First-principles data

At the HSE06 hybrid DFT level, CsLaTe₂ (cesium lanthanum telluride) (R3m) (+2.4% strain applied along the [11-20] axis) shows a c-axis lattice parameter of 26.91 Å, a ρ of 4.944 g/cm^3, a mean nearest-neighbour (NN) spacing of 3.394 Å, a smallest first-neighbour distance of cesium of 3.834 Å, a longest Cs bond length in the first coordination shell of 3.929 Å and an average lateral strain of -0.654 %.
At the r²SCAN+D3(BJ) level, δ-Sb₂Te (+1.5% isotropic strain within the (10-10) plane) shows a c-axis lattice parameter of 18.03 Å, a ρ of 6.364 g/cm^3, a mean nearest-neighbour (NN) spacing of 2.972 Å, a smallest first-neighbour distance of antimony of 2.900 Å, a longest Sb bond length in the first coordination shell of 3.176 Å and a relative change in the (10-10) interplanar spacing of -1.192 %. Experimentally, unstrained Sb2Te (P-3m1) has a = 4.25, c = 17.58 Å.
At the r2SCAN meta-GGA level, O₆SiSnZn₂ (R3) (+1.2% isotropic strain within the (11-20) plane) shows a c-axis lattice parameter of 13.41 Å, a ρ of 6.242 g/cm^3, a mean nearest-neighbour (NN) spacing of 1.865 Å, a smallest first-neighbour distance of oxygen of 1.784 Å, a longest O bond length in the first coordination shell of 2.045 Å and a relative change in the (11-20) interplanar spacing of -0.926 %.
According to r2SCAN meta-GGA, BaIrO₆Si (P312) (+1% strain applied along the [11-20] axis) has a c-axis lattice parameter of 5.795 Å, a ρ of 6.029 g/cm^3, a mean nearest-neighbour (NN) spacing of 1.907 Å, a smallest first-neighbour distance of oxygen of 1.792 Å, a longest O bond length in the first coordination shell of 1.937 Å and an average lateral strain of -0.346 %.
According to r2SCAN meta-GGA, W₃N₂ (tungsten nitride) (R-3c) (remark: doubtful: two programs disagree under PBEsol) has a c-axis lattice parameter of 15.78 Å.
According to r2SCAN meta-GGA, niobium gallium carbide MAX phase (+1.6% isotropic strain within the (10-10) plane) has a c-axis lattice parameter of 13.77 Å, a ρ of 7.539 g/cm^3, a mean nearest-neighbour (NN) spacing of 2.348 Å, a smallest first-neighbour distance of niobium of 2.178 Å, a longest Nb bond length in the first coordination shell of 2.202 Å and a relative change in the (10-10) interplanar spacing of -1.182 %. As measured, unstrained Nb2GaC (P63/mmc) has a = 3.13, c = 13.56 Å (powder) and a density of 7.73 g/cm³.
At the r²SCAN+D3(BJ) level, NbBSe (R-3m) (+0.75% uniaxial strain along [1-100]) shows a c-axis lattice parameter of 29.62 Å, a ρ of 6.726 g/cm^3, a mean nearest-neighbour (NN) spacing of 2.295 Å, a smallest first-neighbour distance of niobium of 2.428 Å, a longest Nb bond length in the first coordination shell of 2.589 Å and an average lateral strain of -0.140 %.
At the r2SCAN meta-GGA level, Ruddlesden-Popper Ba₂O₄Zr (-1% strain applied along the [100] axis) shows a c-axis lattice parameter of 13.51 Å, a ρ of 6.050 g/cm^3, a mean nearest-neighbour (NN) spacing of 2.254 Å, a longest Ba bond length in the first coordination shell of 2.958 Å and an average lateral strain of 0.232 %. In experiments on unstrained Ba2O4Zr (I4/mmm), a = 4.205, c = 13.587 Å (diffraction).
According to r2SCAN meta-GGA, the La-Zn-Ga compound La₃Zn₂Ga (P4/mmm) (-1.5% isotropic strain within the (100) plane) has a c-axis lattice parameter of 11.26 Å, a ρ of 6.500 g/cm^3, a mean nearest-neighbour (NN) spacing of 3.232 Å, a smallest first-neighbour distance of lanthanum of 3.221 Å, a longest La bond length in the first coordination shell of 3.270 Å and a relative change in the (100) interplanar spacing of 1.750 %.
At the r2SCAN meta-GGA level, phenacite-type germanium nitride (-1% isotropic strain within the (10-10) plane) shows a c-axis lattice parameter of 3.049 Å, a ρ of 5.334 g/cm^3, a mean nearest-neighbour (NN) spacing of 1.826 Å, a smallest first-neighbour distance of nitrogen of 1.825 Å, a longest N bond length in the first coordination shell of 1.844 Å and a relative change in the (10-10) interplanar spacing of 0.819 %. As measured, unstrained Ge3N4 (hexagonal) has a density of 5.25 g/cm³ (powder, 298 K). As measured, unstrained Ge3N4 (β, P63/m) has a = 8.028, c = 3.077 Å.
According to r2SCAN meta-GGA, Hg₃S₂Te₂Zn (Pmm2) (remark: doubtful) has a c-axis lattice parameter of 12.22 Å.
According to r2SCAN meta-GGA, lead dioxide (PbO₂) (I4₁/amd) (-1.5% isotropic strain within the (100) plane) has a c-axis lattice parameter of 10.59 Å, a ρ of 8.428 g/cm^3, a mean nearest-neighbour (NN) spacing of 2.145 Å, a smallest first-neighbour distance of lead of 2.145 Å, a longest Pb bond length in the first coordination shell of 2.187 Å and a relative change in the (100) interplanar spacing of 1.137 %. Measurements on unstrained PbO2 (plattnerite, P42/mnm) find a density of 9.375 g/cm³ (given as specific gravity).
According to r2SCAN meta-GGA, the Ba-Au-Zn-In compound BaAu₂ZnIn (F222) has a c-axis lattice parameter of 11.93 Å, a ρ of 9.574 g/cm^3, a mean nearest-neighbour (NN) spacing of 2.904 Å and an average distance from Zn to its 4 nearest neighbors of 2.752 Å.
According to HSE06+D3, germanium dioxide (GeO₂) (Ibam) (pressurized to 6 GPa) has a c-axis lattice parameter of 5.048 Å, a ρ of 4.873 g/cm^3, a mean nearest-neighbour (NN) spacing of 1.773 Å and an average distance from the Ge site to its 4 nearest neighbors of 1.773 Å. In experiments on GeO2 (α, tetragonal, P42/mnm) at ambient pressure, the density is 6.239 g/cm³ (293 K).
According to GGA-PBEsol, Ba₂RuRhGe₂ (barium ruthenium rhodium germanide) (P-4m2) (+1% strain applied along the [100] axis) has a c-axis lattice parameter of 8.240 Å, a ρ of 6.777 g/cm^3, a mean nearest-neighbour (NN) spacing of 2.746 Å, a smallest first-neighbour distance of ruthenium of 2.464 Å, a longest Ru bond length in the first coordination shell of 2.479 Å and an average lateral strain of -0.514 %.
At the r2SCAN meta-GGA level, Pb₃SeSn₂Te₄ (I4mm) (+2.4% strain applied along the [100] axis) shows a c-axis lattice parameter of 32.25 Å, a ρ of 7.187 g/cm^3, a mean nearest-neighbour (NN) spacing of 3.045 Å, a smallest first-neighbour distance of tin of 2.828 Å, a longest Sn bond length in the first coordination shell of 3.429 Å and an average lateral strain of -0.705 %.
According to r2SCAN meta-GGA, WGe2 (I4/mmm) (-0.75% uniaxial strain along [100]) has a c-axis lattice parameter of 8.191 Å, a ρ of 12.15 g/cm^3, a mean nearest-neighbour (NN) spacing of 2.671 Å, a smallest first-neighbour distance of germanium of 2.659 Å, a longest Ge bond length in the first coordination shell of 2.766 Å and an average lateral strain of 0.175 %. Measurements on WGe2 (MoSi2 type, I4/mmm) find a = 3.337, c = 8.276 Å (W-rich limit of homogeneity range, quenched from 77 kbar synthesis, X-ray powder diffraction). Measurements on unstrained WGe2 (MoSi2 type, I4/mmm) find a density of 12.1 g/cm³ (X-ray density, Ge-rich limit of homogeneity range, X-ray powder diffraction).
At the r2SCAN meta-GGA level, Y₆MoO₁₂ (yttrium molybdenum oxide) (R-3) (+1.5% strain applied along the [11-20] axis) shows a c-axis lattice parameter of 9.299 Å, a ρ of 5.299 g/cm^3, a mean nearest-neighbour (NN) spacing of 2.096 Å, a smallest first-neighbour distance of oxygen of 1.927 Å, a longest O bond length in the first coordination shell of 2.290 Å and an average lateral strain of -0.464 %.
According to GGA-PBEsol, CaSn₂S₃ (calcium tin sulfide) (I4/mmm) (+0.5% strain applied along the [100] axis) has a c-axis lattice parameter of 17.21 Å, a ρ of 4.408 g/cm^3, a mean nearest-neighbour (NN) spacing of 2.826 Å, a smallest first-neighbour distance of calcium of 2.816 Å, a longest Ca bond length in the first coordination shell of 2.860 Å and an average lateral strain of -0.148 %.
At the HSE06+D3 level, F₂O₆P₂Se (P-3) (remark: doubtful: two programs disagree under rVV10) shows a c-axis lattice parameter of 6.836 Å.
According to HSE06+D3, zirconium disulfide (ZrS₂) (P6₃mc) (+1% strain applied along the [11-20] axis) has a c-axis lattice parameter of 12.07 Å, a ρ of 3.649 g/cm^3, a mean nearest-neighbour (NN) spacing of 2.553 Å, a smallest first-neighbour distance of zirconium of 2.553 Å, a longest Zr bond length in the first coordination shell of 2.562 Å and an average lateral strain of -0.178 %. In the lab, unstrained ZrS2 (P-3m1) shows a density of 3.82 g/cm³ (pycnometry).
According to r2SCAN meta-GGA, In3AlAs4 (R3m) (+2.4% uniaxial strain along [11-20]) has a c-axis lattice parameter of 41.44 Å, a ρ of 5.101 g/cm^3, a mean nearest-neighbour (NN) spacing of 2.569 Å, a smallest first-neighbour distance of indium of 2.621 Å, a longest In bond length in the first coordination shell of 2.657 Å and an average lateral strain of -0.643 %.
At the r2SCAN meta-GGA level, BaBrCaP (R-3m) (remark: doubtful: two programs disagree under PBEsol) shows a c-axis lattice parameter of 39.78 Å.
At the r²SCAN+D3(BJ) level, 2H-tungsten disulfide (+2.25% strain applied along the [11-20] axis) shows a c-axis lattice parameter of 12.36 Å, a ρ of 7.535 g/cm^3, a mean nearest-neighbour (NN) spacing of 2.398 Å, a smallest first-neighbour distance of sulfur of 2.398 Å, a longest S bond length in the first coordination shell of 2.418 Å and an average lateral strain of -0.422 %. Measurements on unstrained WS2 (2H, P63/mmc) find a = 3.153, c = 12.323 Å (X-ray diffraction). Measurements on unstrained WS2 (P63/mmc) find a density of 7.6 g/cm³.